| Compound | Space group | System | Method | Remark | Result | lab value |
|---|---|---|---|---|---|---|
| CoNiCuAl2 | P3m1 | - | EAM (force field) | - | bulk elastic modulus 104 GPa | - |
| Sc3In2N5 | Immm | -1.5% biaxial strain in the (100) plane | GGA-PBEsol | doubtful | ε(0) 42 | - |
| SrPdBi2O6 | R3 | - | MACE-MPA-0 (machine-learned potential) | without LO-TO splitting | highest Γ-point phonon frequency 529 cm⁻¹ | - |
| scheelite-type barium molybdate(VI) | - | -1.5% axial strain in the [100] direction | PET-MAD-S 1.6 (machine-learned potential) | - | average volume per atom 17 Å3/atom | unstrained BaMoO4 (I41/a): volume = 16.67 Å³/atom (298 K, diffraction) |
| Mn2Ru4SiGe | P4/mmm | - | HSE | without LO-TO splitting | highest Γ-point phonon frequency 332 cm⁻¹ | - |
| PbTaNO2 | Imma | - | SevenNet-0 (machine-learned potential) | - | min. optical phonon freq. at Γ (imag. as negative) -131.0 cm⁻¹ | - |
| Mo3Ru4Ti | I4/mmm | - | GGA-PBEsol | without LO-TO splitting | highest Γ-point phonon frequency 298 cm⁻¹ | - |
| Sr2LiAl7 | P-4m2 | - | HSE | doubtful | density of electronic states g(E) within roughly 0.2 eV on either side of the Fermi level 0.240 states/eV per atom | - |
| CrPt2In | P4/mmm | biaxially strained by -2.4% in the (001) plane | MACE-MPA-0 (machine-learned potential) | - | average volume per atom 16 Å3/atom | - |
| Ge2Si | I4/mcm | - | SG4 | - | average volume per atom 17 Å3/atom | - |
| La4AsS7 | P-4m2 | - | SevenNet-0 (machine-learned potential) | - | average volume per atom 23 Å3/atom | - |
| NaBaLaBr6 | P3 | biaxially strained by +0.5% in the (0001) plane | HSE | - | lattice strain perpendicular to the (0001) planes -0.564 % | - |
| Na8SF6 | R-3 | - | HSE12s | - | calculated bandgap energy 4.3 eV | - |
| Y5NiSe4 | I4/m | - | HSE | - | average volume per atom 24 Å3/atom | - |
| Ba8Te3SeH8 | C2/m | - | DD-r2SCANH | - | calculated minimum direct energy gap 2.953 eV | - |
| Ta7Ni | I4/mmm | - | MACE-MPA-0 (machine-learned potential) | without LO-TO splitting | highest Γ-point phonon frequency 137 cm⁻¹ | - |
| In2Cu3 | R-3m | - | mBEEF | - | density of electronic states g(E) within roughly 0.2 eV on either side of the Fermi level 0.346 states/eV per atom | - |
| Sr2AuCuP2 | P-6m2 | at the lattice parameters of Sr2NiCuP2 | r²SCAN | - | bulk elastic modulus 109 GPa | - |
| AgInS2 | R-3m | - | RPA@r2SCAN | - | formation energy per atom -0.6 eV atom⁻¹ | - |
| W4MoN5 | P-6m2 | - | PET-OMat-S (machine-learned potential) | - | min. optical phonon freq. at Γ (imag. as negative) 47.69 cm⁻¹ | - |
| HfPtGe | Pnma | at the lattice parameters of WPtGe | GGA-PBEsol | - | Debye temperature from elastic constants 334.7 K | - |
| C9H5N | P-1 | pressurized to 1 GPa | GW (G₀W₀@r2SCAN) | - | calculated bandgap energy 5.0 eV | - |
| ZnNi2Br6 | P-31m | at the lattice parameters of CdNi2Br6 | rVV10 | - | bulk elastic modulus 19 GPa | - |
| SrTi3O7 | P2_1/m | +1% axial strain in the [100] direction | MACE-MPA-0 (machine-learned potential) | - | elastic strain energy 0.386 meV/atom; tension-positive uniaxial stress 0.966 GPa | - |